Simulation summary

When BaMoO4 (I41/a) is measured, the optical gap is 4.43 eV (at an unstated temperature, by optical absorption, on a single crystal).
Task: estimate the HSEsol result for barium molybdate(VI) (BaMoO₄) (I4₁/amd).
Answer: theoretical band gap 5.38 eV

Task: estimate the HSE06 result for the cesium lithium iodide Cs₂Li₃I₅ (C2/m).
Answer: theoretical band gap 5.10 eV

Q: What does HSE06 give for Cl₂PZn₂ (C2/m)?
A: The theoretical band gap is 3.21 eV.

In experiments on MoIr (Pmma), the band gap is 0 eV (a metal, no gap).
Q: What does HSE06 give for MoIr (P4/mmm)?
A: The theoretical band gap is 0.00 eV.

Q: What does HSE03 give for AgAuBr₂Cl₂ (P1̄) (-4.5% (001) biaxial strain)?
A: The theoretical band gap is 1.15 eV.

Task: estimate the HSE06 result for the copper aluminum silicide CuAl₂Si (P6₃/mmc).
Answer: theoretical band gap 0.00 eV

Q: What does DD-RSH-CAM give for Bi₃Br₂ISr₆ (C2/m) (+3% (001) biaxial strain)?
A: The theoretical band gap is 1.69 eV.

Task: estimate the HSE06 result for CuGaC4P2N2 (Cmm2).
Answer: theoretical band gap 4.09 eV

Experiment gives unstrained Sn (I41/amd) a band gap of 0 eV (a metal, no gap).
Task: estimate the HSEsol result for beta-elemental tin (I4₁/amd) (+2.4% (100) biaxial strain).
Answer: theoretical band gap 0.00 eV

Q: What does HSE06+D3(BJ) give for Bi₂S₂Te (C2/m)?
A: The theoretical band gap is 1.64 eV.

Q: What does mBJ give for Al₂NP (Pmc2₁) (-1% (010) biaxial strain)?
A: The theoretical band gap is 1.37 eV.

Q: What does HSE06 give for Ni8Sn (I4/mmm) (remark: doubtful: it relaxed to a cell whose proportions differ from the given one's by over 8%)?
A: The theoretical band gap is 0.00 eV.